{"formula": "Cl3Dy2N", "sg": "No. 60", "xc": "r2SCAN+rVV10", "K_0 [GPa]": 72}
{"formula": "Fe5MnSi4", "sg": "No. 63", "xc": "r2SCAN", "K_0 [GPa]": 162}
{"formula": "Y2Zr4C3N3", "sg": "P21/m", "xc": "r2SCAN", "K_0 [GPa]": 209}
{"formula": "alpha-Cs2MoO4", "xc": "r2SCAN", "K_0 [GPa]": 22}
{"formula": "RhTe", "sg": "No. 164", "xc": "PBEsol", "K_0 [GPa]": 48}
{"formula": "CdHg4Te5", "sg": "No. 82", "xc": "r2SCAN+rVV10", "K_0 [GPa]": 43}
{"formula": "claudetite (As2O3)", "sg": "No. 14", "xc": "r2SCAN+D4", "K_0 [GPa]": 20, "lab value": "bulk modulus 15.4 GPa (fitted together with its high-pressure forms, by compression)"}
{"formula": "CuMnO3", "sg": "P-1", "xc": "r2SCAN+U", "K_0 [GPa]": 177}
{"formula": "CoF12LiMg4", "sg": "No. 11", "xc": "r2SCAN", "K_0 [GPa]": 96}
{"formula": "In4Nb7Mo5O24", "sg": "Amm2", "xc": "r2SCAN", "K_0 [GPa]": 82}
{"formula": "Al2As4Ca3", "sg": "No. 15", "xc": "r2SCAN+rVV10", "K_0 [GPa]": 56}
{"formula": "GeMn2O4", "sg": "No. 74", "xc": "r2SCAN+U", "K_0 [GPa]": 158, "lab value": "GeMn2O4 (olivine, Pnma): bulk modulus 123 GPa (powder, 300 K, high-pressure synchrotron x-ray diffraction)"}
{"formula": "Cu3Se2TaTe2", "sg": "No. 216", "xc": "r2SCAN+rVV10", "K_0 [GPa]": 40}
{"formula": "Na2CaAl2SiO4(PO4)2", "sg": "Ibca", "xc": "r2SCAN", "K_0 [GPa]": 149}
{"formula": "HgPd5", "sg": "No. 12", "xc": "LDA", "K_0 [GPa]": 205}
{"formula": "Ca7Cu8NiO16", "sg": "Amm2", "xc": "r2SCAN+U", "K_0 [GPa]": 122}
{"formula": "F4Li2Zn", "sg": "No. 148", "xc": "r2SCAN", "K_0 [GPa]": 39}
{"formula": "BaCs2O2", "sg": "No. 166", "xc": "r2SCAN+rVV10", "K_0 [GPa]": 22}
{"formula": "Sc4CO3", "sg": "I4/mmm", "xc": "r2SCAN", "K_0 [GPa]": 186}
{"formula": "Au3Ba4Ge20", "sg": "No. 223", "xc": "r2SCAN+rVV10", "K_0 [GPa]": 69}
{"formula": "Cd2OTi2", "sg": "No. 164", "xc": "r2SCAN", "K_0 [GPa]": 117}
{"formula": "Hf8N15Sc6", "sg": "No. 87", "xc": "r2SCAN", "K_0 [GPa]": 242}
{"formula": "RbSrRu3RhAs4", "sg": "Pmm2", "xc": "r2SCAN", "K_0 [GPa]": 61}
{"formula": "Rh", "sg": "C2/m", "xc": "r2SCAN", "K_0 [GPa]": 268, "lab value": "Rh (fcc, Fm-3m): bulk modulus 270 GPa (293 K, adiabatic)"}